Ni<sub>3</sub>ZnO<sub>7</sub> [No. 148], (0001) biaxial strain, ε = -1% by PBEsol => calculated band gap 0.79 eV
Li2ZnGeTe4 [I-42m] by SevenNet-l3i5 (machine-learned potential) => volume 30.1 Å³ per atom
FeTi<sub>2</sub>Ga<sub>2</sub> [No. 127] by MS-PBEl => magnetic moment 0.21 μB per atom
PtPd<sub>2</sub>Ge<sub>4</sub> [No. 166] by PBEsol => volume 17.3 Å³ per atom
C<sub>20</sub>H<sub>14</sub>N<sub>2</sub> [No. 2] by PET-OMat-S+D3(BJ) (machine-learned potential) => volume 9.3 Å³ per atom; vs observed: volume = 9.23 Å³/atom (293 K, diffraction)
Mn<sub>2</sub>CSb [No. 194] by HSE06 => calculated band gap 0.00 eV
Ca<sub>2</sub>Ta<sub>2</sub>O<sub>7</sub> [No. 227], uniaxial [111] strain of -1.6% by r2SCAN => electron effective mass 0.70 electron masses
Ca<sub>3</sub>Au<sub>2</sub>AgTl<sub>3</sub> [No. 189], (0001) biaxial strain, ε = -1.5% by PBEsol => calculated band gap 0.00 eV
ordered AlP<sub>0.875</sub>As<sub>0.125</sub> [No. 42] by HSE06 => calculated smallest direct gap 2.243 eV
GeC [No. 194], uniaxial [0001] strain of -1.2% by GFN1-xTB (tight binding) (remark: doubtful: it relaxed to a cell whose proportions differ from the given one's by over 8%) => calculated band gap 1.75 eV
Ca<sub>2</sub>ZnSO<sub>6</sub> [No. 148] by PBEsol => formation energy -2.01 eV per atom
C<sub>6</sub>H<sub>6</sub>N<sub>2</sub>O<sub>2</sub> [No. 33] by r²SCAN+D3(BJ) => volume 9.0 Å³ per atom; vs observed: volume = 9.22 Å³/atom (100 K, diffraction)
ordered In<sub>0.5</sub>Ga<sub>0.5</sub>P<sub>0.25</sub>Sb<sub>0.75</sub> [No. 156] by OFR2 => calculated band gap 0.00 eV
KCrS<sub>2</sub>O<sub>8</sub> [No. 147] by PBEsol+DMFT => largest lasting moment of a d shell in the paramagnet 2.937 μB, largest instantaneous moment of a d shell 3.070 μB
CuAg3V4O12 [Immm], -3% biaxial strain in the (001) plane by PBEsol => volume 9.7 Å³ per atom
CuSnSb [I4mm] by r²SCAN+D3(BJ) => density 7.792 g/cm³, mean distance to the nearest neighbour 2.822 Å, lattice constant a 3.193 Å, lattice constant c 12.71 Å, mean distance from the Sn site to its 13 nearest neighbours 3.263 Å
Ba<sub>2</sub>AgCd<sub>4</sub>Al<sub>3</sub> [No. 115], constrained to the Ba<sub>2</sub>AgIn<sub>4</sub>Al<sub>3</sub> lattice by LDA (remark: doubtful) => density of states within about 0.2 eV of the Fermi level 0.651 states/eV per atom
InAl<sub>2</sub>P<sub>2</sub>Sb [No. 8] by r2SCAN => formation energy -0.46 eV per atom
Sb<sub>3</sub>S<sub>3</sub>O<sub>2</sub> [No. 139], (001) biaxial strain, ε = -3% by SevenNet-0+D3(BJ) (machine-learned potential) => energy relative to the unstrained cell 17.25 meV/atom, mean in-plane stress, positive in tension -4.818 GPa
HfO<sub>2</sub> [No. 60], uniaxial [001] strain of +0.75% by G0W0+BSE => refractive index at 589 nm with excitons 2.142; vs observed: unstrained HfO2 (phase not stated): refractive index = 2.08 (at 480 nm)
Ta<sub>4</sub>OsFe<sub>3</sub> [No. 123] by r2SCAN => elastic constant C13 176.5 GPa, elastic constant C33 350.6 GPa, elastic constant C44 90.93 GPa, largest spin moment on one atom 1.913 μB, Poisson's ratio (Hill average) 0.331, longitudinal speed of sound in a polycrystal 4.831 km/s
Ga2Al4AsP5 [P3m1] by HSE06 => volume 20.8 Å³ per atom
SnZnGe2O6 [R3], R3 order with 29% unlike pairs by r2SCAN => density 6.401 g/cm³, mean distance to the nearest neighbour 1.936 Å, lattice constant a 5.279 Å, lattice constant c 27.43 Å
Ba<sub>2</sub>Ca<sub>4</sub>TiO<sub>8</sub> [No. 139] by PBEsol => onset of strong absorption (10 per μm) 3.502 eV, reflectance at 589 nm 14.13 %, refractive index at 589 nm 2.204, extinction coefficient at 589 nm 0.000, refractive index at 193 nm 2.224, extinction coefficient at 193 nm 0.912
Cs2CuF4 [I4/mmm] by vdW-DF => magnetic moment 0.14 μB per atom
C<sub>6</sub>H<sub>16</sub>O<sub>4</sub>P<sub>2</sub> [No. 2] by HSE06+D3(BJ) (remark: doubtful: it includes the strain energy of another functional's geometry) => formation energy -0.39 eV per atom
NiPt [No. 10], uniaxial [001] strain of +3% by HISS => calculated band gap 0.00 eV; vs observed: unstrained Pt0.5Ni0.5 (alloy, disordered fcc, Fm-3m): band gap = 0 eV (a metal, no gap)
CrWF<sub>6</sub> [No. 148] by PET-OMat-S (machine-learned potential) => lowest optical phonon at the zone centre (negative if imaginary) -358.9 cm⁻¹
MnAu<sub>6</sub>Ag<sub>2</sub> [No. 12], (100) biaxial strain, ε = +2.4% by PET-OMat-S (machine-learned potential) => energy relative to the unstrained cell 8.404 meV/atom, mean in-plane stress, positive in tension 3.229 GPa
Cs2InCl5 [P4/mmm] by PBEsol (remark: doubtful) => hole mass (harmonic mean over directions) 1.571 m_e
AgZnGaSe<sub>3</sub> [No. 8], uniaxial [010] strain of +0.5% by MACE-MPA-0 (machine-learned potential) => volume 25.2 Å³ per atom
CGa<sub>4</sub>Cl<sub>6</sub>O [No. 160] by rev-vdW-DF2 => volume 25.3 Å³ per atom